First-principles data

According to vdW-DF3-opt2, CaCu₂Sn (P4/mmm) has an average volume per atom of 18.9 Å³ per atom.
According to r²SCAN, B₂NP (P3m1) ((11-20) biaxial strain, ε = +3%) has an average volume per atom of 9.2 Å³ per atom.
According to r2SCAN+D4, InGa₃Te₂Se₂ (R3m) ((0001) biaxial strain, ε = +1%) has an average volume per atom of 29.1 Å³ per atom.
According to r²SCAN, CaSnF₆ (C2/m) has an average volume per atom of 18.7 Å³ per atom.
At the PET-OMAD-S (machine-learned potential) level, PtCu₂Al₄ (Cmmm) shows an average volume per atom of 14.5 Å³ per atom.
According to LDA, TaTi2C2N (P3m1) has an average volume per atom of 10.0 Å³ per atom.
At the PET-OMat-S (machine-learned potential) level, Cs2P2SO5 (Imm2) (+1% biaxial strain in the (001) plane) shows an average volume per atom of 25.9 Å³ per atom.
At the SCAN level, CaNi₂Si (P6₃/mmc) shows an average volume per atom of 16.6 Å³ per atom. When it is measured, the volume is 17.16 Å³/atom (diffraction).
According to vdW-DF3-opt1, Rb₂LaBiS₄ (P2/m) has an average volume per atom of 29.0 Å³ per atom.
According to r²SCAN, BaB₂GeO₆ (R-3) has an average volume per atom of 11.7 Å³ per atom.
According to vdW-DF2, V₂Pd₅Rh (I4/mmm) has an average volume per atom of 15.9 Å³ per atom.
According to r2SCAN-L, Pd₃Pt₅ (Amm2) has an average volume per atom of 15.6 Å³ per atom.